| Formula | Symmetry | Theory | Volume [Å³/atom] | measured |
|---|---|---|---|---|
| Sr2SiSe4 | Ama2 | HSEsol | 27.8 | - |
| Pt2PdNiS4 | Cmmm | r2SCAN+rVV10 | 17.7 | - |
| FeTe2 | Pa-3 | r2SCAN | 24.7 | FeTe2 (Pnnm): volume = 21.44 Å³/atom (diffraction) |
| ScAlCO | P-3m1 | r2SCAN+rVV10 | 11.6 | ScAlCO (R-3m): volume = 11.55 Å³/atom (293 K, diffraction) |
| ZrCuKS3 | Cmcm | r2SCAN | 21.6 | - |
| NaBeF3 | P212121 | r2SCAN+rVV10 | 11.3 | - |
| CoLiS2 | I-42d | r2SCAN | 18.7 | - |
| Fe4F13 | C2/m | r2SCAN+U | 12.8 | - |
| Ruddlesden–Popper SnCs2I2Cl2 | I4/mmm | HSEsol | 41.4 | - |
| α-B6O | - | PBE | 7.4 | volume = 7.34 Å³/atom (diffraction) |
| NiCrBr4 | Pc | r2SCAN+U+rVV10 | 25.0 | - |
| RhCoTiGe | F-43m | r2SCAN | 13.4 | - |
| NpNaF6 | Fm-3m | r2SCAN | 20.5 | - |
| β-tin Ge | - | r2SCAN | 18.7 | Ge (Fd-3m): volume = 22.63 Å³/atom (298 K, diffraction) |
| NaAlC2O6 | R32 | HSE06 | 10.3 | - |
| Li2O | P-62m | r2SCAN | 7.5 | Li2O (Fm-3m): volume = 8.22 Å³/atom (diffraction) |
| K4As2O7 | Cm | PBE | 21.3 | - |
| LiBaLuS3 | Cmcm | r2SCAN | 22.9 | - |
| SnBeMn2Zr2 | Cmcm | r2SCAN | 17.3 | - |
| RhMnO3 | R3 | HSE06 | 10.3 | - |
| In2PtNa | Cmcm | r2SCAN | 22.0 | - |
| AgCs3O2 | C2/c | r2SCAN | 29.7 | - |
| Pt2Pd2Co | I4/mmm | r2SCAN | 14.4 | - |
| CdBiO2I | Cmcm | HSE06 | 21.4 | - |